[DSH] rhombohedral MgTe (magnesium telluride) (R3̄m): calculated lowest direct band-gap energy E_dir = 3.663 eV [lab value: MgTe (F-43m): band gap 3.67 eV (2 K)]
[MACE-MPA-0 (machine-learned potential)] tetragonal Ag₄NiAu (P4/mmm) (remark: without LO-TO splitting): highest Γ-point phonon frequency = 176 1/cm
[GGA-PBEsol] tetragonal Fr₂MnI₂Cl₄ (I4/mmm) (remark: without LO-TO splitting): highest Γ-point phonon frequency = 340 1/cm
[r2SCAN meta-GGA] hexagonal ZrCuSn (P6̄m2): D(E) averaged from about 0.2 eV below to about 0.2 eV above EF = 0.408 states/eV per atom, direction-averaged ωp = 1.729 eV, ab-plane unscreened plasma frequency = 1.620 eV, free-carrier plasma energy in the c direction = 1.929 eV, (ρλ)_avg over directions = 41.30 10⁻¹⁶ Ω m², resistivity–mean free path product in the basal plane = 45.53 10⁻¹⁶ Ω m²
[HISS] beta′-molybdic oxide (P2₁/c) (remark: doubtful): calculated energy band gap = 3.33 eV [lab value: MoO3 (orthorhombic alpha-MoO3, Pnma): band gap 3.2 eV]
[r2SCAN+D3(BJ)] YGa2AlN4 (Pmm2): electron band mass = 0.24 m_e
[MACE-MPA-0+D3(BJ) (machine-learned potential)] tetragonal LiYSe₂ (I4₁/amd) (remark: without LO-TO splitting): highest Γ-point phonon frequency = 204 1/cm
[GGA-PBEsol] tetragonal ScAuAg₂ (P4mm): single-crystal elastic constant C13 = 97.88 GPa, single-crystal elastic constant C33 = 147.4 GPa, single-crystal elastic constant C44 = 55.02 GPa, direction-averaged ωp = 5.022 eV, ab-plane unscreened plasma frequency = 4.595 eV, free-carrier plasma energy in the c direction = 5.784 eV
[rVV10] L12 Pt₃Ag, +0.8% uniaxial deformation along [001]: cell volume per atom = 16.5 Å³ per atom [lab value: unstrained Pt3Ag (Pm-3m): volume 14.83 Å³/atom (diffraction)]
[BEEF-vdW] Ca2AuZn3 (Cm): calculated energy band gap = 0.00 eV
[r2SCAN meta-GGA] ZnSe (P3m1), +2% biaxial strain in the (0001) plane: static relative permittivity = 9.8 [lab value: unstrained ZnSe (cubic): static permittivity 9.12 (same clamped and unclamped)]
[MS1] tetragonal NbIr₂Ga (I4/mmm): cell volume per atom = 14.8 Å³ per atom
[HSE06+D3] orthorhombic BSeCl (Amm2): minimum optical phonon frequency ω_min at the Γ point (imaginary modes negative) = 57.60 1/cm
[r2SCAN+D3(BJ)] trigonal ZrPt₂SSe₅ (P3m1), uniaxial strain ∥ [0001]: +2.25%, transverse dimensions constant: average nearest-neighbor distance = 2.547 angstrom, shortest bond length from S to its first coordination sphere = 2.437 angstrom, largest S–ligand distance in the first coordination shell = 2.437 angstrom
[HSE06 hybrid DFT] trigonal Lu₂ZrN₃ (P3̄m1): enthalpy of formation = -1.89 eV/atom
[r2SCAN meta-GGA] orthorhombic BaYCuSe₃ (Cmcm), -1% (001) biaxial strain: calculated lowest direct band-gap energy E_dir = 1.436 eV
[GGA-PBEsol] tetragonal Cr₂Mn₃Al (P4/mmm), at 20 GPa: cell volume per atom = 10.4 Å³ per atom
[SCAN+rVV10] tetragonal BaAuCdGe₂ (I4̄m2): D(E) averaged from about 0.2 eV below to about 0.2 eV above EF = 0.265 states/eV per atom
[mBEEF] Rb5LiSOTe (P4mm): cell volume per atom = 39.9 Å³ per atom
[EAM (force field)] monoclinic MgAgAl₄ (C2/m), +1.6% (001) biaxial strain: cell volume per atom = 17.7 Å³ per atom
[GGA-PBEsol] ScZrTi2P2 (I4mm): enthalpy of formation = -1.25 eV/atom
[r2SCAN meta-GGA] Al5P2AsN2 (I-4m2), at 1.5 GPa: cell volume per atom = 15.9 Å³ per atom
[MVS] HfV2C (Cmmm), on the lattice of HfTi2C: spin polarization near EF = 34.56 %, highest spin magnetic moment among all atomic sites = 0.434 Bohr magnetons
[r2SCAN meta-GGA] orthorhombic MgHfAg₄ (Cmmm), at 6 GPa: cell parameter a = 4.818 angstrom, unit cell dimension b = 8.795 angstrom, lattice parameter c = 4.840 angstrom, mass density = 10.27 g/cm³, average nearest-neighbor distance = 2.819 angstrom, shortest bond length from Hf to its first coordination sphere = 2.818 angstrom
[SCAN] orthorhombic Ga₂AsSb (Pmn2₁): cell volume per atom = 25.6 Å³ per atom
[GGA-PBEsol] Li2GeSe3 (Cc): minimum optical phonon frequency ω_min at the Γ point (imaginary modes negative) = 45.56 1/cm
[vdW-DF-cx] Pt7Ni2 (P-31m), at 5 GPa: D(E) averaged from about 0.2 eV below to about 0.2 eV above EF = 1.617 states/eV per atom, highest spin magnetic moment among all atomic sites = 0.839 Bohr magnetons
[PET-OMat-S (machine-learned potential)] tetragonal Hf₃Ru₂Cu (P4/mmm): cell volume per atom = 17.0 Å³ per atom
[HSE06 hybrid DFT] tetragonal KTaAs₂ (I4̄2d), +0.8% (001) biaxial strain (remark: without LO-TO splitting): highest Γ-point phonon frequency = 303 1/cm
[HSE06 hybrid DFT] chalcopyrite copper indium disulfide (I4̄2d): calculated energy band gap = 1.23 eV [lab value: band gap 1.5 eV (chalcopyrite)]
[HSE06 hybrid DFT] Rb3TeH (Pm-3m), on the lattice of K3TeH: calculated lowest direct band-gap energy E_dir = 3.779 eV
[GGA-PBEsol] orthorhombic Mg₂CdZnTe₄ (Pmm2): bulk modulus B0 = 40 GPa